Simulation summary

C13H10N4O5 (C2, No. 5), at 1 GPa | rVV10 | calculated direct band gap: 1.651 eV
Al2 Fe2 Pd1 Rh1 Ti2 (P-4m2, No. 115) | PET-OMat-S (machine-learned potential) | wavenumber of the lowest-lying optical phonon at the Brillouin zone centre (negative if imaginary): 139.0 cm⁻¹
Cd1 Hg1 S3 Zn1 (P3m1, No. 156) | PBEsol | single-crystal elastic constant C13: 47.34 GPa | single-crystal elastic constant C33: 115.5 GPa | single-crystal elastic constant C44: 17.45 GPa | Poisson's ratio from the Hill-averaged bulk and shear moduli: 0.360 | aggregate compressional wave velocity V_P: 4.003 km s⁻¹ | transverse sound velocity v_t of the polycrystalline aggregate: 1.871 km s⁻¹
Co1 Ge1 Mn1 Rh1 (F-43m, No. 216), +1% uniaxial strain along [111] | PBEsol | orbital contribution to the magnetic moment of the most magnetic element: 0.022 μ_B | E(ε) − E(0): 1.015 meV/atom | uniaxial tensile stress (negative in compression): 2.656 GPa
Co3 Ni2 Ru2 (R3m, No. 160) | r²SCAN (remark: not the ground state) | near-Fermi-level density of states (DOS, window half-width ≈ 0.2 eV): 1.101 states/eV per atom | spin polarization near E_F: -32.37 % | largest local magnetic moment (spin contribution): 2.051 μ_B
Zr3NbAl2C2 (P3m1) | r²SCAN | mean atomic volume: 16.6 Å³/atom
RbMnBiCl6 (P312) | PET-OMat-S (machine-learned potential) (remark: without LO-TO splitting) | highest Γ-point phonon frequency: 244 cm⁻¹
Al4 Co1 Ir1 Ni2 (Cm, No. 8) | PET-OMat-S (machine-learned potential) | transverse sound velocity v_t of the polycrystalline aggregate: 2.823 km s⁻¹ | Θ_D (elastic): 406.9 K
ordered BaMg0.75Zn0.25 (P4/mmm, No. 123), +2.4% biaxial strain in the (001) plane, other dimensions held | r2SCAN+SOC | near-Fermi-level density of states (DOS, window half-width ≈ 0.2 eV): 0.824 states/eV per atom | E(ε) − E(0): 5.445 meV/atom | average in-plane stress (σ_xx + σ_yy)/2 (tensile > 0): 0.849 GPa
C6 N6 O3 (P2_1, No. 4), at 4 GPa | r2SCAN+D3(BJ) (remark: doubtful) | hole eff. mass (directional harmonic avg.): 3.125 m0
Hg1 Ti2 Zr2 (Cmmm, No. 65) | HSE06 | near-Fermi-level density of states (DOS, window half-width ≈ 0.2 eV): 0.772 states/eV per atom
Nb1 O8 Ti1 V2 (P2/m, No. 10), at 7.5 GPa | MS-B86bl | calculated bandgap: 0.00 eV
Pb3SeO6 (R-3), on the lattice of Ba3SeO6 | WC | calculated direct band gap: 0.547 eV
Cr1 Mn2 (Fd-3m, No. 227) | r²SCAN | near-Fermi-level density of states (DOS, window half-width ≈ 0.2 eV): 1.402 states/eV per atom
K4LiCuAsP (Cm) | PET-OMAD-S (machine-learned potential) (remark: without LO-TO splitting) | highest Γ-point phonon frequency: 480 cm⁻¹
Ni1 Pd2 Sn1 (P4/mmm, No. 123) | r²SCAN | wavenumber of the lowest-lying optical phonon at the Brillouin zone centre (negative if imaginary): 107.7 cm⁻¹
Fe8 S4 Se3 Te1 (I4mm, No. 107), +2.4% uniaxial strain along [100] | rev-vdW-DF2 | mean atomic volume: 17.6 Å³/atom
C3 Si1 Ta1 Ti5 (P3m1, No. 156) | PET-OMat-S (machine-learned potential) (remark: without LO-TO splitting) | highest Γ-point phonon frequency: 665 cm⁻¹
B4N3P (Amm2) | v2-sregTM | hole eff. mass (directional harmonic avg.): 0.293 m0
S4 V5 (I4/m, No. 87), +2.4% biaxial strain in the (100) plane, other dimensions held | MACE-MPA-0 (machine-learned potential) | E(ε) − E(0): 12.03 meV/atom | average in-plane stress (σ_xx + σ_yy)/2 (tensile > 0): 5.271 GPa
Ge1 Se1 Te1 (P-3m1, No. 164) | r2SCAN+rVV10 | mean atomic volume: 25.7 Å³/atom
D022 ZrAl3 | LDA (VWN) | near-Fermi-level density of states (DOS, window half-width ≈ 0.2 eV): 0.351 states/eV per atom | mean Fermi speed: 5.830 10⁵ m/s
Hf1 Se8 W2 (P-3m1, No. 164) | AK13 | CBM effective mass: 0.73 m0
As1 Li5 O5 (C2/m, No. 12) | MACE-MPA-0 (machine-learned potential) | polycrystalline shear modulus in the Voigt-Reuss-Hill approximation: 73.61 GPa | aggregate Young's modulus Y (VRH): 175.4 GPa | Poisson's ratio from the Hill-averaged bulk and shear moduli: 0.191 | aggregate compressional wave velocity V_P: 7.888 km s⁻¹ | transverse sound velocity v_t of the polycrystalline aggregate: 4.874 km s⁻¹ | Θ_D (elastic): 762.8 K
Au6 In2 Sn1 (C2/m, No. 12) | WC (remark: doubtful: it relaxed to a cell whose proportions differ from the given one's by over 8%) | heat of formation: -0.11 eV atom⁻¹
Fe2 N1 S3 (Pm, No. 6) | r2SCAN+rVV10 | mean atomic volume: 12.0 Å³/atom
C4H4I2 (P-1, No. 2) | evGW0@r2SCAN | calculated direct band gap: 5.398 eV
Br1 O2 U1 (Cmcm, No. 63), +1.6% uniaxial strain along [100] | B3PW91 (remark: doubtful) | calculated bandgap: 2.55 eV
Ba4Ni (Fdd2) | MACE-MPA-0 (machine-learned potential) | mean atomic volume: 52.5 Å³/atom
C22H18O2 (P-1, No. 2), at 2 GPa | rev-vdW-DF2 | calculated bandgap: 1.89 eV
Al3 Ni1 Ru2 (P4/mmm, No. 123), +1.6% uniaxial strain along [001], other dimensions held | r²SCAN | average nearest-neighbor distance: 2.553 Å | minimum first-shell coordination distance d_min of Al: 2.539 Å | d_max from Al to its first coordination shell: 2.976 Å
ScB12 (Fm-3m), at 4.5 GPa | r²SCAN | mean atomic volume: 7.7 Å³/atom; vs lab value: ScB12 (Fm-3m) at ambient pressure: volume 7.80 Å³/atom (diffraction)